Simulation summary

With revPBE, we obtain for the (11-20) surface of HgCdSTe (space group R3m) (4.4-Å-thick slab) an IP of 5.36 eV.
Calculations on an isolated sheet of CuGaBr4 (space group P2/m) (N = 3 layers) with PBEsol+D3(BJ) yield an electron affinity χ of 4.70 eV.
With MACE-MPA-0 (machine-learned potential), we obtain for the (11-20) surface of titanium monoxide (space group P-6m2) (7.0-Å-thick slab) a specific surface energy of 1.44 J/m2.
With GGA-PBE, we obtain for the (010) surface of M-type lutetium tantalate (space group C2/c) (16.3-Å-thick slab) an IP of 7.19 eV.
Calculations on Mo3ReS8 (space group Imm2) with optB88-vdW yield a density of electronic states g(E) within roughly 0.4 eV on either side of the Fermi level of 0.242 states/eV per atom.
Calculations on RuAl2 (space group I4/mmm) with GGA-PBEsol (remark: doubtful: it includes the strain energy of another functional's geometry) yield a ΔH_f of -0.65 eV/atom.
Calculations on Ga3As2Sb (space group C2) with GGA-PBEsol yield a calculated smallest valence-to-conduction band gap at the same k-point of 0.154 eV.
With GGA-PBEsol, we obtain for Cd4P6ICl (space group C2) a CBM effective mass of 0.31 m0.
Calculations on the neutral S vacancy (site 2 of 4) in WMo3S8 (space group Pmm2) (supercell size: 24 atoms, reference: pure elements) with PBE+D3(BJ) yield a defect formation energy of 3.36 eV.
Calculations on a N atom occupying a C lattice site in K2PtC2 (space group P-3m1) (1/12 substitution) with r2SCAN meta-GGA yield a substitution energy of -0.59 eV.
With PET-OMat-S (machine-learned potential), we obtain for Ir4Ni4Ge3Si5 (space group Pm) a ΔH_f of -0.48 eV/atom.
Calculations on K2Ag2TiTe4 (space group P4_2/mcm) with PET-OMat-S+D3(BJ) (machine-learned potential) yield a ΔH_f of -0.65 eV/atom.
With DFT-LDA, we obtain for an isolated sheet of 1T-hafnium diselenide (N = 4 layers) an electron affinity χ of 5.41 eV.
Calculations on hexagonal perovskite rubidium nickel chloride with PBE+U yield a calculated band gap E_g of 3.31 eV.
With GGA-PBEsol, we obtain for WMoN2 (space group P3m1) an a-axis length of 2.907 angstrom and a lattice parameter c of 6.301 angstrom.
Calculations on the neutral Bi vacancy (site 2 of 5) in Bi5SbTe6 (space group P3m1) (36 atoms/cell) with PBE+D3(BJ) yield a largest atomic spin magnetic moment of 0.047 μB.
Calculations on the (100) surface of In2AlAs3 (space group I-4m2) (10.5 Å film) with GGA-PBEsol yield a specific surface energy of 0.64 J/m2.
Calculations on Ru2Pt (space group Immm) with GGA-PBE yield an a-axis length of 2.727 angstrom, a lattice parameter b of 3.824 angstrom, a lattice parameter c of 8.278 angstrom, a crystal density of 15.28 g/cm³, an average nearest-neighbor distance of 2.661 angstrom and a minimum nearest-neighbour distance of 2.650 angstrom.
Calculations on a Cl atom occupying a S lattice site (next to 3 Mo) in TiMoS4 (space group P-6m2) (1/16 substitution) with r2SCAN meta-GGA yield a density of electronic states g(E) within roughly 0.4 eV on either side of the Fermi level of 0.230 states/eV per atom.
With r2SCAN meta-GGA, we obtain for a neutral Cd antisite on the Sn site in CdSnF6 (space group R-3) ((0001)-oriented, in-plane biaxial strain of +1.2%, supercell size 32 atoms) (remark: doubtful) a M_tot per cell of 2 μB.
Calculations on 3C-silicon carbide with r2SCAN meta-GGA yield an a-axis length of 4.355 angstrom, a crystal density of 3.224 g/cm³, an average nearest-neighbor distance of 1.886 angstrom and a shortest distance between non-H atoms of 1.886 angstrom. Measurements on SiC (F-43m) find a = 4.36 Å (β (cubic)) and a density of 3.21 g/cm³ (β, cubic, theoretical).
With PBE+D3, we obtain for C substituting for N (next to 4 Al) in GaAl2N3 (space group P3m1) (1 in 12) (remark: doubtful: the moment doesn't fit the electron count, so bands are partly filled on this k-mesh) a M_tot per cell of 0.830 μB and a largest atomic spin magnetic moment of 0.430 μB.
With PBEsol+D3, we obtain for sodium antimonite (space group C2/c) a CBM effective mass of 0.47 m0.
Calculations on an isolated sheet of 1T-PtSSe (N = 5 layers) with DFT-LDA (remark: doubtful) yield a vacuum work function of 4.74 eV.
With GGA-PBE, we obtain for a C atom occupying a N lattice site (site 1 of 3) in HfNb2Mo3N6 (space group P-6m2) (16.7% C doping) a density of electronic states g(E) within roughly 0.4 eV on either side of the Fermi level of 0.426 states/eV per atom.
With revTPSS, we obtain for a neutral N vacancy in TaNb2N3 (space group P-62m) (36-atom cell, from the pure elements) (remark: doubtful: it includes the strain energy of another functional's geometry) a defect formation energy of 4.50 eV.
Calculations on the neutral Bi vacancy (site 1 of 2) in GeBi2Sb2Te7 (space group P3m1) (48 atoms/cell) with r2SCAN+rVV10 yield a largest atomic spin magnetic moment of 0.120 μB.
Calculations on the (001) surface of W2Mo (space group I4/mmm) (14.2-Å-thick slab) with r2SCAN meta-GGA yield a calculated band gap E_g of 0.00 eV.
With GGA-PBEsol, we obtain for a slab cut parallel to the (110) plane of BPC2 (~11 Å thick ({112} of the parent tetragonal lattice), outermost B replaced by In) an average nearest-neighbor distance of 1.695 angstrom, a thickness d from the bottommost to the topmost atom of 12.99 angstrom and a nearest-neighbour distance from a substitution site to the rest of the slab of 2.479 angstrom.
With r2SCAN+D4, we obtain for a Se atom occupying a N lattice site in lithium nitride (space group P6/mmm) (1-in-8 doping, with +1% equibiaxial strain parallel to (0001)) a calculated max. energy gap near E_F of 1.132 eV and a calculated gap between the highest occupied and lowest unoccupied levels of 0.000 eV. Experiment gives undoped Li3N (hexagonal alpha-Li3N, P6/mmm) a band gap of 2.18 eV (single crystal, optical measurement).
Calculations on the (100) surface of GaAl4As5 (space group I-4) (18.0-Å-thick slab) with GGA-PBEsol yield an electron affinity χ of 4.35 eV.
With GGA-PBE, we obtain for the (100) surface of FeNiB2 (space group I-4m2) (5.9-Å-thick slab) an average nearest-neighbor distance of 1.918 angstrom, an extent of the slab's atomic coordinates along the surface normal of 4.349 angstrom and a minimum nearest-neighbour distance of 1.746 angstrom.